Compound	Symmetry	Case	Theory	Result	measured
yttrium scandium aluminum nitride (YScAlN₃)	#156	under biaxial strain of -2% in the (0001) plane	PBEsol	VRH shear modulus G 139.1 GPa; polycrystalline Young's modulus (Hill) 347.1 GPa; elastic constant C11 418.2 GPa; elastic constant C12 152.5 GPa; elastic constant C13 111.0 GPa	-
lanthanum yttrium sulfide (LaYS₂)	#123	-	PET-OMAD-S (machine-learned potential)	VRH shear modulus G 33.54 GPa; polycrystalline Young's modulus (Hill) 90.08 GPa; highest Γ-point phonon frequency of the simulation cell 289.8 1/cm; alloy formation enthalpy from the Fm-3m parent compounds LaS and YS 40.39 meV/atom; ν (Hill average) 0.343; longitudinal sound velocity v_l (polycrystalline) 5.110 km s⁻¹	-
zincblende boron antimonide	-	-	PBEsol	VRH shear modulus G 86.53 GPa; polycrystalline Young's modulus (Hill) 203.9 GPa; elastic constant C11 193.3 GPa; elastic constant C12 61.76 GPa; elastic constant C44 103.9 GPa	-
K₂Te (dipotassium telluride)	#225	under biaxial strain of +1% in the (001) plane	PBEsol	VRH shear modulus G 6.95 GPa; polycrystalline Young's modulus (Hill) 17.82 GPa; energy difference ΔE with respect to the unstrained lattice 0.510 meV/atom; mean biaxial stress (tension positive) 0.258 GPa; ν (Hill average) 0.283	-
wurtzite CdS	P63mc	-	PET-OMAD-S (machine-learned potential)	VRH shear modulus G 16.61 GPa; polycrystalline Young's modulus (Hill) 45.62 GPa; elastic constant C11 83.31 GPa; elastic constant C12 52.23 GPa; elastic constant C13 44.03 GPa; elastic constant C33 94.25 GPa	shear modulus = 15 GPa (hexagonal, polycrystal, 293 K), Young's modulus = 42 GPa, C11 = 90.7 GPa, C12 = 52.1 GPa (hexagonal (6mm), single crystal), C13 = 51 GPa, C33 = 91.83 GPa (B4 (α-ZnS type), 300 K)
intermetallic AgAl₆	#148	-	EAM (force field)	VRH shear modulus G 26.17 GPa; polycrystalline Young's modulus (Hill) 71.50 GPa; elastic constant C11 125.8 GPa; elastic constant C12 71.90 GPa; elastic constant C13 69.03 GPa; elastic constant C33 130.1 GPa	-
cubic barium tin oxide	#221	-	PET-OMAD-S (machine-learned potential)	VRH shear modulus G 94.56 GPa; polycrystalline Young's modulus (Hill) 233.2 GPa; elastic constant C11 275.6 GPa; elastic constant C12 80.77 GPa; elastic constant C44 92.69 GPa; ν (Hill average) 0.233	shear modulus = 99.9 GPa (cubic, ceramic, 298 K, about 95% dense), Young's modulus = 244 GPa (cubic, ceramic), Poisson's ratio = 0.22 (cubic, ceramic)
In3P2N	I-4m2	-	PET-OMAD-S (machine-learned potential)	VRH shear modulus G 34.66 GPa; polycrystalline Young's modulus (Hill) 91.08 GPa; elastic constant C11 143.3 GPa; elastic constant C12 39.22 GPa; elastic constant C13 66.08 GPa; elastic constant C33 105.3 GPa	-
potassium lithium selenide (KLiSe)	#129	-	PBEsol	VRH shear modulus G 16.24 GPa; polycrystalline Young's modulus (Hill) 40.37 GPa; elastic constant C11 53.04 GPa; elastic constant C12 10.16 GPa; elastic constant C13 17.59 GPa	-
RuSe₂ (ruthenium diselenide)	#58	-	PBEsol	VRH shear modulus G 88.29 GPa; polycrystalline Young's modulus (Hill) 221.3 GPa; ν (Hill average) 0.253; longitudinal sound velocity v_l (polycrystalline) 5.789 km s⁻¹; transverse acoustic velocity v_T in polycrystalline form 3.327 km s⁻¹	-
intermetallic Sc₃TiRu₄	#229	-	PBEsol	VRH shear modulus G 76.16 GPa; polycrystalline Young's modulus (Hill) 199.6 GPa; highest Γ-point phonon frequency of the simulation cell 291.8 1/cm; alloy formation enthalpy from the Pm-3m parent compounds ScRu and TiRu 7.364 meV/atom; ν (Hill average) 0.310; longitudinal sound velocity v_l (polycrystalline) 5.914 km s⁻¹	-
rocksalt sodium fluoride	#225	-	PBEsol	VRH shear modulus G 32.22 GPa; polycrystalline Young's modulus (Hill) 79.57 GPa; elastic constant C11 105.8 GPa; elastic constant C12 22.16 GPa; elastic constant C44 27.03 GPa; highest Γ-point phonon frequency of the simulation cell 285.1 1/cm	shear modulus = 31.4 GPa (298 K, ultrasonic pulse superposition), Young's modulus = 77 GPa (cubic, 293 K, polycrystal average from single-crystal data), C11 = 97 GPa (295 K), C12 = 23.8 GPa (cubic, single crystal), C44 = 28 GPa (300 K)
rocksalt lithium iodide	-	-	PET-OMAD-S (machine-learned potential)	VRH shear modulus G 14.98 GPa; polycrystalline Young's modulus (Hill) 36.54 GPa; elastic constant C11 42.14 GPa; elastic constant C12 11.52 GPa; elastic constant C44 14.76 GPa; ν (Hill average) 0.220	shear modulus = 10.89 GPa (rock salt, single crystal, 295 K, Hill average of single-crystal constants, ultrasonic pulse), Young's modulus = 27.45 GPa (NaCl structure, polycrystal, 298 K, Voigt-Reuss-Hill average of single-crystal constants, from single-crystal elastic constants), C11 = 28.5 GPa (NaCl type, 298 K, adiabatic), C12 = 14 GPa (NaCl type, 298 K, adiabatic), C44 = 13.5 GPa (300 K), Poisson's ratio = 0.264 (single crystal, 300 K)
hexagonal zinc telluride	#186	-	PBEsol	VRH shear modulus G 23.71 GPa; polycrystalline Young's modulus (Hill) 61.49 GPa; elastic constant C11 84.51 GPa; elastic constant C12 37.61 GPa; elastic constant C13 27.29 GPa; elastic constant C33 99.83 GPa	ZnTe (F-43m): shear modulus = 23.4 GPa, Young's modulus = 60 GPa (polycrystal, 298 K)
GeC	R-3m	-2.4% biaxial strain in the (0001) plane	PBEsol	VRH shear modulus G 131.4 GPa; polycrystalline Young's modulus (Hill) 322.1 GPa; elastic constant C11 435.9 GPa; elastic constant C12 108.5 GPa; elastic constant C13 55.88 GPa; elastic constant C33 450.6 GPa	-
zincblende tin monocarbide	-	-	PBEsol	VRH shear modulus G 87.99 GPa; polycrystalline Young's modulus (Hill) 216.8 GPa; elastic constant C11 210.0 GPa; elastic constant C12 97.04 GPa; elastic constant C44 118.5 GPa; highest Γ-point phonon frequency of the simulation cell 629.9 1/cm	-